First-principles data

r2SCAN+D4 run on HfAsTe (space group Immm) finished: shear modulus = 67 GPa, Young's modulus = 162 GPa
DFT (r2SCAN) run on Li₅InCl₈ (space group Cmmm, No. 65) finished: shear modulus = 15 GPa, Young's modulus = 36 GPa
DFT (r2SCAN) run on ZnBeGe₂N₄ (space group I-42m, No. 121) finished: shear modulus = 130 GPa, Young's modulus = 322 GPa
DFT (r2SCAN) run on CoRh (space group P4/mmm, No. 123) finished: shear modulus = 95 GPa, Young's modulus = 250 GPa
DFT (r2SCAN) run on Hf₂ZrB₆ (space group P6/mmm, No. 191) finished: shear modulus = 249 GPa, Young's modulus = 561 GPa
r2SCAN+rVV10 run on YP₅ (space group P2₁/m, No. 11) finished: shear modulus = 47 GPa, Young's modulus = 116 GPa
r2SCAN+rVV10 run on CsPOS₂ (space group Pnna, No. 52) finished: shear modulus = 10 GPa, Young's modulus = 25 GPa
DFT (r2SCAN) run on Er₂Os₃Ir (space group P6₃/mmc, No. 194) finished: shear modulus = 71 GPa, Young's modulus = 194 GPa
DFT (r2SCAN) run on CsCuO (space group Cmcm, No. 63) finished: shear modulus = 7 GPa, Young's modulus = 20 GPa
DFT (r2SCAN) run on GdCoGa₂ (space group Cmmm, No. 65) finished: shear modulus = 48 GPa, Young's modulus = 122 GPa
r2SCAN+U run on BaYFe₂O₅ (space group Pmma, No. 51) finished: shear modulus = 62 GPa, Young's modulus = 163 GPa
r2SCAN+U run on FeV₂O₆ (space group C2/c, No. 15) finished: shear modulus = 18 GPa, Young's modulus = 49 GPa
DFT (r2SCAN) run on K₂Mg₃H₈ (space group C2/m, No. 12) finished: shear modulus = 14 GPa, Young's modulus = 37 GPa
DFT (r2SCAN) run on B2 NiAl (space group Pm-3m, No. 221) finished: shear modulus = 84 GPa, Young's modulus = 218 GPa [observed: shear modulus = 71.5 GPa (B2, 298 K), Young's modulus = 184 GPa (293 K)]
DFT (r2SCAN) run on Zr2ZnN (space group Cmcm) finished: shear modulus = 93 GPa, Young's modulus = 232 GPa
r2SCAN+rVV10 run on RbK(OH)₂ (space group P2₁, No. 4) finished: shear modulus = 15 GPa, Young's modulus = 38 GPa
DFT (r2SCAN) run on MnGa₄O₈ (space group C2/m, No. 12) finished: shear modulus = 80 GPa, Young's modulus = 207 GPa
DFT (r2SCAN) run on TiMoB₂ (space group Amm2, No. 38) finished: shear modulus = 226.1 GPa, Young's modulus = 533 GPa
DFT (r2SCAN) run on Hf₂CN (space group R-3m, No. 166) finished: shear modulus = 199 GPa, Young's modulus = 477 GPa
DFT (r2SCAN) run on Zr₃TiN₄ (space group R-3m, No. 166) finished: shear modulus = 164.1 GPa, Young's modulus = 408 GPa
DFT (r2SCAN) run on MnGaAl (space group P4/nmm, No. 129) finished: shear modulus = 53 GPa, Young's modulus = 137 GPa
DFT (r2SCAN) run on SrPd₂Zn₃ (space group P6/mmm, No. 191) finished: shear modulus = 35.9 GPa, Young's modulus = 94.9 GPa
r2SCAN+U run on hematite (Fe₂O₃) finished: shear modulus = 93 GPa, Young's modulus = 243 GPa [observed: shear modulus = 91.04 GPa (α-Al2O3 type (trigonal), polycrystal, 298 K, resonance), Young's modulus = 228 GPa (298 K)]
DFT (r2SCAN) run on BiAl(BO₃)₂ (space group R-3, No. 148) finished: shear modulus = 81 GPa, Young's modulus = 210 GPa